K₂YBiS₄ (space group P2/m), neutral missing K atom (site 2 of 2), 32-atom host supercell, chemical potentials taken from the elemental phases
functional: HSE06
remark: doubtful: it includes the strain energy of another functional's geometry
formation energy E_f: 3.6 eV

ZrInSn (001) (space group Cmcm), thickness t = 4.2 Å
functional: HSEsol
WF: 4.2 eV

Sc₂FePt (space group Fm3̄m), neutral missing Fe atom, 32-atom host supercell, chemical potentials taken from the elemental phases
functional: MACE-MPA-0 (machine-learned potential)
formation energy E_f: -0.1 eV

Nb₂FeNiSn₂ (space group I4̄2d)
functional: DD-r2SCANH
computed bandgap energy: 0.7 eV

Fe₂Co₅Ni₅ (space group C2/m), neutral H interstitial, calculated in a cell of 36 atoms
functional: r²SCAN
max. displacement of host atoms: 0.058 Å

B20 FeSi
functional: LC-ωPBE
computed largest Eg near the Fermi energy: 6.285 eV
computed HOMO-LUMO energy gap ΔEHL: 6.285 eV
measured: band gap 0.06 eV (ε, B20)

Ga₂AlAsSb₂ (space group Cm), Al-site Ge, sublattice concentration 1/6
functional: HSE06
computed largest Eg near the Fermi energy: 0.707 eV
computed HOMO-LUMO energy gap ΔEHL: 0.000 eV

CaPb₄Te₄Se (space group I4/m)
functional: PET-OMat-S (machine-learned potential)
stiffness matrix element C44: 11.31 GPa
maximum zone-centre vibrational frequency of the computational cell: 164.2 1/cm
ΔH_mix relative to CaPb₄Te₅ (I4/m) and CaPb₄Se₅ (I4/m): 8.332 meV/atom
νH: 0.277
longitudinal wave speed cL in a polycrystal: 3.009 km/s
transverse wave speed cT in a polycrystalline solid: 1.673 km/s

Co₃Si (100) (space group I4/mmm), thickness t = 3.5 Å
functional: GGA-PBEsol
mean density of states in a window of roughly ±0.2 eV centred on EF: 1.600 states/eV per atom
spin polarization near the Fermi level: -62.17 %
maximum local spin moment: 1.777 μB

PtNi₅ (110) (space group P4/mmm), thickness t = 5.5 Å
functional: HSE06
remark: doubtful: the run may have ended in a false, metastable or unconverged electronic or spin state
mean density of states in a window of roughly ±0.2 eV centred on EF: 0.285 states/eV per atom
spin polarization near the Fermi level: -32.97 %
maximum local spin moment: 1.124 μB

LiAlO₂ (space group R3m)
functional: MS-PBEl
average volume per atom: 10 Å^3/atom
measured: LiAlO2 (P41212): volume 10.43 Å³/atom (345 K, diffraction)

Nb₃C₂ (0001) (space group R3̄c), thickness t = 15.0 Å
functional: v2-sregTM
WF: 4.8 eV

CaAu6Zn6 (space group P6/mmm), neutral H interstitial, 39-atom cell
functional: vdW-DF3-opt1
mean density of states in a window of roughly ±0.4 eV centred on EF: 0.305 states/eV per atom

Bi₃TeSe₃ (space group P2₁/m), Bi-site Mo (next to 4 Se and 2 Te), sublattice concentration 1/12
functional: r²SCAN
mean density of states in a window of roughly ±0.4 eV centred on EF: 0.314 states/eV per atom
spin polarization near the Fermi level: 4.78 %
net spin magnetization integrated over the cell: 4.143 μB
maximum local spin moment: 2.510 μB

Hf₂Ti₆C₅ (space group Cm)
functional: LDA
mean density of states in a window of roughly ±0.4 eV centred on EF: 0.512 states/eV per atom

SrAg2GaSn (space group Imm2), (010) surface, 6.7 Å film
functional: HSE06
computed bandgap energy: 0.0 eV

Ni₈Al (space group I4/mmm)
functional: GGA-PBEsol
stiffness matrix element C13: 178.6 GPa
stiffness matrix element C33: 297.4 GPa
stiffness matrix element C44: 142.9 GPa
maximum local spin moment: 0.413 μB
νH: 0.301
longitudinal wave speed cL in a polycrystal: 6.381 km/s

ZrRuCoAl (space group Imm2)
functional: r²SCAN
average volume per atom: 15 Å^3/atom

La₇LuSi₈O₂₈ (space group P1)
functional: r²SCAN
average ε∞: 3.363
long-wavelength refractive index n∞ averaged over polarisation directions: 1.834

Co₂NiCu (space group R3m)
functional: HSE12s
computed bandgap energy: 0.0 eV

IrAu2Zn5 (space group I4/mmm), (100) surface, 4.0 Å film
functional: LDA
remark: doubtful: it includes the strain energy of another functional's geometry
surface energy per unit area: 1.9 J/m²

Nb₃Te₂ (space group I4/mmm), neutral missing Nb atom (9-fold site), calculated in a cell of 25 atoms
functional: r2SCAN+D3(BJ)
mean density of states in a window of roughly ±0.4 eV centred on EF: 0.568 states/eV per atom

Ca₂MgAg₃Al₄ (space group C222), Al-site Pb (site 1 of 3), sublattice concentration 1/12
functional: SG4
mean density of states in a window of roughly ±0.4 eV centred on EF: 0.476 states/eV per atom

Ni2GaS3 (space group Cc)
functional: HISS
mean density of states in a window of roughly ±0.4 eV centred on EF: 0.260 states/eV per atom